Computed values

Task: estimate the HISS result for a (100) slab of Au8Ag3 (film thickness ~13 Å, {510}-oriented with respect to the parent cubic axes, Hg in place of the outermost Au).
Answer: theoretical energy band gap 0.0 eV

Task: estimate the HSE06 result for Si5Ge3Sn2 [Cm].
Answer: theoretical energy band gap 0.6 eV

Task: estimate the HISS result for the (110) surface plane of RbTlS [C2/m] (8.4-Å-thick slab).
Answer: theoretical energy band gap 1.9 eV

Task: estimate the HSE06 result for YGa3Cu4O8 [C2/m].
Answer: theoretical energy band gap 2.3 eV

Task: estimate the HSE06 result for the (100) surface plane of KSnH [Ama2] (14.0-Å-thick slab).
Answer: theoretical energy band gap 0.3 eV

Task: estimate the HSEsol result for Na2LaSbTe2S2 [P2/m].
Answer: theoretical energy band gap 1.6 eV

Task: estimate the HSE06 result for the (010) surface plane of BaMg5Pt2 [Immm] (12.2-Å-thick slab).
Answer: theoretical energy band gap 0.0 eV

Q: What does HSE12s give for the (10-10) surface plane of FrMnBr3 [P63/mmc] (6.6-Å-thick slab) (remark: not the ground state)?
A: The theoretical energy band gap is 4.7 eV.

Q: What does WC give for the (001) surface plane of Ta2W [I4/mmm] (4.9-Å-thick slab)?
A: The theoretical energy band gap is 0.0 eV.

Task: estimate the PBEsol result for AlGa3AsSb3 [Cm].
Answer: theoretical energy band gap 0.0 eV

Q: What does HSE06 give for the (11-20) surface plane of Ti4SnC2Se [P-6m2] (6.4-Å-thick slab)?
A: The theoretical energy band gap is 0.0 eV.

Q: What does HSE06 give for the (10-11) surface plane of SrRu2O6 [P-31m] (13.5-Å-thick slab)?
A: The theoretical energy band gap is 0.0 eV.
Experimentally, bulk SrRu2O6 (P-31m) has a band gap of 0.4 eV (single crystal, 10 K, Ru L3 RIXS).

Q: What does r²SCAN give for Ir2PtGe4 [C2/m]?
A: The theoretical energy band gap is 0.0 eV.

Q: What does HSE06 give for the (010) surface plane of YPdGa2 [Cmcm] (15.0-Å-thick slab)?
A: The theoretical energy band gap is 0.0 eV.

Task: estimate the HSE06 result for Cs4HgP2 [R-3m].
Answer: theoretical energy band gap 1.3 eV

Task: estimate the PBEsol+DMFT result for Ti6Al2P [P-62m].
Answer: theoretical energy band gap 0.0 eV

Task: estimate the rMS-RPBEl result for a sheet of TiSTe [P2/m] (2 layers).
Answer: theoretical energy band gap 0.0 eV

Task: estimate the r²SCAN+SOC result for the (10-10) surface plane of HfZr2 [P6/mmm] (8.6-Å-thick slab).
Answer: theoretical energy band gap 0.0 eV
As measured, bulk HfZr2 (phase not stated) has a band gap of 0 eV (a metal, no gap).

Task: estimate the SCAN result for Hf6InPb [P-6m2].
Answer: theoretical energy band gap 0.0 eV

Q: What does rVV10 give for NpI3 [Cmcm]?
A: The theoretical energy band gap is 0.5 eV.

Task: estimate the PBEsol result for MgHfBi [P4/nmm].
Answer: theoretical energy band gap 0.0 eV

Task: estimate the r²SCAN result for C15 TiCo2 (remark: doubtful).
Answer: theoretical energy band gap 0.0 eV

Task: estimate the HISS result for Zr4Ni8AlGaSb2 [C2/m].
Answer: theoretical energy band gap 0.0 eV

Q: What does HSE12s give for a (100) slab of RuCoNiAl (thickness ≈ 7 Å, Pt substituted for the outermost Al)?
A: The theoretical energy band gap is 0.0 eV.

Task: estimate the optB86b-vdW result for LiNi2Si [Fm-3m].
Answer: theoretical energy band gap 0.0 eV

Task: estimate the HSE06 result for the (110) surface plane of ZrCoNiZn [F-43m] (6.3-Å-thick slab).
Answer: theoretical energy band gap 0.0 eV

Q: What does LAK give for Zr2TiN3 [P-62c]?
A: The theoretical energy band gap is 0.0 eV.

Q: What does HSE06 give for Ti5Si [R32]?
A: The theoretical energy band gap is 0.0 eV.

Task: estimate the HSE06 result for the (100) surface plane of ZnIn2SnSb4 [I-42m] (12.8-Å-thick slab).
Answer: theoretical energy band gap 0.8 eV

Task: estimate the HSE06 result for Ba2Y2TeSe3H2 [Fmmm].
Answer: theoretical energy band gap 2.0 eV

Task: estimate the HSE06 result for Ta4GaGeC2 [P-6m2].
Answer: theoretical energy band gap 0.0 eV

Q: What does HSE06 give for the (11-20) surface plane of La2Pd2SiAs [P-6m2] (6.4-Å-thick slab)?
A: The theoretical energy band gap is 0.0 eV.